Au₂CdSiSeS₂Te [Cm] by CAM-B3LYP => volume per atom 26.2 A^3/atom
NbW₄TiC₆ [P6̄m2] by revTPSS => volume per atom 10.6 A^3/atom
Y2AuIn [P4/mmm] by BEEF-vdW => volume per atom 25.4 A^3/atom
YCdInO₄ [R3m] by MACE-MPA-0 (machine-learned potential) => volume per atom 15.7 A^3/atom
orthorhombic Ag₃Sn, +0.75% uniaxial strain along [010] by PBEsol => volume per atom 18.2 A^3/atom [experiment: unstrained Ag3Sn (Pmmn): volume 18.49 Å³/atom (diffraction)]
Na7SbO6 [R3] by r2SCAN => volume per atom 12.9 A^3/atom
WHfSe₃Te [P3m1] by rVV10 => volume per atom 24.4 A^3/atom
Na₂AuCl [Fm3̄m] by r2SCAN => volume per atom 22.4 A^3/atom
Cr₃WSi₈ [C222] by HSE06 => volume per atom 11.9 A^3/atom
TaNbO₂Br₄I₂ [Cm] by HSE06+D3(BJ) => volume per atom 26.7 A^3/atom
Ta2Pb [I4/mmm], -2.4% biaxial strain in the (110) plane by MACE-MPA-0 (machine-learned potential) => volume per atom 19.0 A^3/atom
Ir2Si [Fm-3m] by r2SCAN+rVV10 => volume per atom 14.6 A^3/atom